Calculated properties

Compound, Symmetry, Case, Theory, Remark, Result, lab value
TaO2I, "Cmcm, No. 63", -, HSE06, -, calculated VBM–CBM gap 1.5 eV, -
KGe5As5P2, "Pmc2_1, No. 26", -, r2SCAN+rVV10, without LO-TO splitting, highest optical phonon frequency at Γ 378 cm-1, -
Na3BO3, "Pnma, No. 62", -, r2SCAN, -, atomic volume 12 A^3/atom, Na3BO3 (P21/c): volume 12.18 Å³/atom (diffraction)
SrCu2Si2, I4/mmm, -, PBEsol, -, "intrinsic (phonon-limited) resistivity along the easy transport direction at 300 K 7.38 uOhm cm; electrical resistivity anisotropy ratio (max/min) 1.54; square-wire resistivity ρ (w = 8 nm, T = 300 K) 17.4 uOhm cm", -
MgGa2Br8 (magnesium gallium bromide), "P-1, No. 2", -, HSE06, -, calculated VBM–CBM gap 4.3 eV, -
Tl4TiO4, I41/a, -, r2SCAN, -, D_calc 6.85 g/cc; decomposition energy ΔE_d (compound minus competing phases) 46 meV atom⁻¹; E_coh 4.27 eV atom⁻¹, -
PtTi3N2, P63/mmc, -, r2SCAN, -, net spin moment 0.0 Bohr magnetons per atom, -
CaRhBeSi2, P4/nmm, -, PBE, -, ΔE_f -0.6 eV atom⁻¹, -
SrAuO2 (strontium gold oxide), "P4/mmm, No. 123", -, r2SCAN+rVV10, -, net spin moment 0.0 Bohr magnetons per atom, -
NaCuS4 (sodium copper sulfide), "P2/m, No. 10", -, "r2SCAN, for the best-conducting or the mean polarisation", -, E_pl of the lowest plasmon mode (best-conducting or average polarization) 2.42 eV, -
intermetallic BaPdHg, "P-6m2, No. 187", -, r2SCAN, -, net spin moment 0.0 Bohr magnetons per atom, -
Na2SiO3, "Cmc2_1, No. 36", -, r2SCAN, without LO-TO splitting, highest optical phonon frequency at Γ 1022 cm-1, -
LiCuSb2S4, "P2_1/m, No. 11", -, "r2SCAN, of the electrons alone, at long wavelengths", -, birefringence magnitude 0.385; refractive index 3.099, -
KNaSn2I6, R3, -, r2SCAN, -, net spin moment 0.0 Bohr magnetons per atom, -
CeNBr, P4/nmm, -, HSE06, -, calculated VBM–CBM gap 2.5 eV, -
Zn(SeCN)2, P212121, -, r2SCAN, without LO-TO splitting, highest optical phonon frequency at Γ 2203 cm-1, -
BiSCl, "P3m1, No. 156", -, G0W0@r2SCAN (with r2SCAN's spin-orbit coupling added), -, calculated G0W0+SOC direct band gap 1.88 eV; calculated offset of the smallest direct gap above the band gap in G0W0 with SOC 0.02 eV, -
MgRh4Al3, Im-3m, -, r2SCAN, -, atomic volume 13 A^3/atom, -
K4Li3Be3(BF4)F12, "P-43n, No. 218", -, r2SCAN+rVV10, -, calculated direct band gap 7.63 eV, -
Na3SBr, "Pm-3m, No. 221", -, r2SCAN, -, atomic volume 28 A^3/atom, -
intermetallic MoMnRh2, "I4/mmm, No. 139", -, "r2SCAN, from the Fermi surface", -, average unscreened plasma frequency 4.53 eV, -
ZnCN2, "I-4m2, No. 119", -, HSE06, -, calculated direct band gap 4.92 eV; D_calc 3.29 g/cc, -
ZrMoP (zirconium molybdenum phosphide), "P-62m, No. 189", -, PBE, -, ΔE_f -1.0 eV atom⁻¹, -
chalcopyrite CaGeN2, -, start: r²SCAN, G0W0@r2SCAN, -, "minimum over k of E_c(k) − E_v(k) in r2SCAN-based G0W0 4.33 eV; energy difference between the lowest direct and fundamental quasiparticle gaps (G₀W₀, r²SCAN starting point) 0.00 eV", -
BaTi(AsO4)2, "C2/m, No. 12", -, r2SCAN, -, atomic volume 15 A^3/atom, -
Na2Cd3SnAs4, Cm, -, r2SCAN+rVV10, -, ΔE_f -0.3 eV atom⁻¹, -
Ag2PdI4 (silver palladium iodide), "Cmce, No. 64", -, HSE06, -, calculated direct band gap 1.31 eV, -
SO3ClF, "P2_1, No. 4", -, r2SCAN+D4, -, net spin moment 0.0 Bohr magnetons per atom, -
BaAl2ThO6 (barium aluminum thorium oxide), "P4/mmm, No. 123", -, r2SCAN, -, net spin moment 0.0 Bohr magnetons per atom, -
Li2Si6O13, "C2, No. 5", -, r2SCAN+rVV10, -, ΔE_f -2.9 eV atom⁻¹, -
trigonal Ti2C, "R-3m, No. 166", -, PBEsol, -, "square-wire resistivity ρ (w = 8 nm, T = 300 K) 32.0 uOhm cm", -
FeOCl-type ZrNI, -, -, "derived from a calculation of effective masses (r2SCAN on HSE06+D3's structure, without spin-orbit coupling)", -, mean in-plane m_e* (r²SCAN) 0.31 m_0, -